According to r²SCAN, LaY₃O₆ in R3 has a m_h* (harmonic average over directions) of 1.808 m₀.
At the LDA level, ZrTaNbN₃ in Imm2 (under biaxial strain of +1.2% in the (001) plane) shows a DOS within ~0.2 eV of E_F of 0.408 states/eV per atom, a strain energy per atom of 5.107 meV/atom and an avg. in-plane stress (+ = tension) of 6.228 GPa.
According to PBE, V5Si3 in P63/mcm has a volume per atom of 13 A^3/atom. In experiments on V5Si3 (I4/mcm), the volume is 13.21 Å³/atom (diffraction).
According to LDA, anatase-type zirconium oxide (-1.5% axial strain in the [001] direction) has a strain energy per atom of 1.302 meV/atom and a longitudinal stress in uniaxial tension (+) or compression (−) of -1.987 GPa.
According to PBEsol, WReSSe₃ in P3m1 (at a pressure of 1 GPa) has a DOS within ~0.2 eV of E_F of 0.551 states/eV per atom and a largest single-site spin moment (m_max) of 0.000 μB.
According to Stillinger-Weber (force field), HgZnSe₂ in P6₃mc has a second-order elastic constant C44 of 17.44 GPa, an isotropic Poisson ratio (VRH) of 0.331, a longitudinal wave velocity of the polycrystalline aggregate of 3.571 km/s, a polycrystalline shear wave velocity of 1.795 km/s and a Debye temperature from elastic constants of 204.2 K.
According to PBE, AgLiTa₂O₆ in Cmmm (at a pressure of 12 GPa) has a m_h* (harmonic average over directions) of 0.773 m₀.
According to RPBE, an atomically thin sheet of HfSeTe has a valence band maximum below the vacuum level of 4.7 eV.
At the PBEsol level, Ta₃VO₁₀ in Pm (at a pressure of 10 GPa) shows a maximum distance from V to its first-shell neighbors of 2.003 Å and a relative volume change of -4.432 %.
At the PET-OMat-S (machine-learned potential) level, Cd₃SSe₂ in I4/mmm shows a volume per atom of 23 A^3/atom.
According to PBE+D3(BJ), In3GaSe2S2 in R3m has a CBM effective mass of 0.14 m₀.
According to LDA, Cu₃Sn in Pmmn (at a pressure of 6 GPa) has a volume per atom of 13 A^3/atom. Measurements on Cu3Sn (Pmmn) at ambient pressure find a volume of 14.05 Å³/atom (diffraction).
At the PBEsol level, WReO₆ in Pmma ([100] axis strained by +3%, remaining dimensions unchanged) (remark: doubtful) shows a strain energy per atom of 15.26 meV/atom.
According to MACE-MPA-0 (machine-learned potential), Ta₂VSi₆ in C222 (remark: without LO-TO splitting) has a highest optical phonon frequency at Γ of 409 1/cm.
According to PBEsol, NaLiNb₂O₆ in R3 (ε_biax = +1.5% in the (112̄0) plane, all other strains zero) has a strain energy per atom of 3.499 meV/atom and an avg. in-plane stress (+ = tension) of 3.529 GPa.
At the PBEsol level, AuCuHg₂Si₂ in F222 (at a pressure of 15 GPa) shows a volume per atom of 16 A^3/atom.